First-principles data

CoVSi (F-43m, no. 216) was studied in DFT (r2SCAN), where its computed smallest direct gap equals 1.358 eV.
Within HSE06@PBE, GeCSi₄ (P-1, no. 2) is found to have a computed smallest direct gap of 1.159 eV.
Within PW91, the rutile TiO₂ (100) surface (P4₂/mnm, no. 136) (t_film = 11.5 Å) is found to have a computed smallest direct gap of 2.106 eV. In experiments on bulk TiO2 (rutile, P42/mnm), the smallest direct gap is 3.2 eV.
Within PBE+D3(BJ), Bi₂Te₂S (R3m, no. 160) is found to have a computed smallest direct gap of 0.600 eV. Measurements on Bi2Te2S (R-3m) find a band gap of 0.22 eV (polycrystal, from the Seebeck coefficient against temperature).
the ordered Sc₀.₅Al₀.₅N (001) surface (I4₁/amd, no. 141) (t_film = 8.3 Å) was studied in BLYP, where its computed smallest direct gap equals 1.489 eV.
the ordered Mg₀.₅Zn₀.₅O (10-10) surface (R-3m, no. 166) (t_film = 3.5 Å) was studied in PBE0@PBE, where its computed smallest direct gap equals 3.867 eV. In experiments on Mg0.5Zn0.5O (alloy, P63mc), the band gap is 4.5 eV (film).
Ga2TeSe (R3m) was studied in HSE06@PBE, where its computed smallest direct gap equals 0.694 eV. In experiments on GaTe0.5Se0.5 (alloy, monoclinic, C2/m), the band gap is 1.8 eV (nanostructure, photoluminescence).
Li2HfO3 (C2/m) was studied in DFT (r2SCAN), where its computed smallest direct gap equals 5.303 eV.
Within DFT-PBEsol, a sheet of Ge2SiH is found to have a computed smallest direct gap of 0.878 eV.
The (100) surface of Li2LuCl5 (I4/m) (4.0 Å film) was studied in DFT-PBE, where its computed smallest direct gap equals 2.061 eV.
Within vdW-DF-cx, rock-salt RbCl (Fm-3m) is found to have a computed smallest direct gap of 5.285 eV. When it is measured, the band gap is 8.29 eV.
the diamond cubic Si (001) surface (Fd-3m, no. 227) (9.5 Å thick hydrogen-passivated film) was studied in hybrid DFT (HSE06), where its computed smallest direct gap equals 1.983 eV. Experiment gives bulk Si (Fd-3m) a smallest direct gap of 3.48 eV.
The (110) surface of Ba2YNbO6 (Fm-3m) (8.9 Å film) was studied in HSE06@PBE, where its computed smallest direct gap equals 3.785 eV. When bulk Ba2YNbO6 (Fm-3m) is measured, the band gap is 3.8 eV (powder, diffuse reflectance).
Within DFT-PBE, a (001) film of MgS (about 10 Å thick, with Sn for the outermost Mg) is found to have a computed smallest direct gap of 0.677 eV.
the In₃PAs₂ (010) surface (Imm2, no. 44) (t_film = 6.3 Å) was studied in WC, where its computed smallest direct gap equals 0.973 eV. Experimentally, bulk In3PAs2 (alloy, F-43m) has a band gap of 0.7 eV (0 K, transmission edge and photoluminescence).
Within DFT-PBEsol, the (11-20) surface of GeS (R3m) (7.5 Å film) is found to have a computed smallest direct gap of 0.983 eV. In the lab, bulk GeS (Pnma) shows a smallest direct gap of 1.7 eV (single crystal, 20 K, photoreflectance).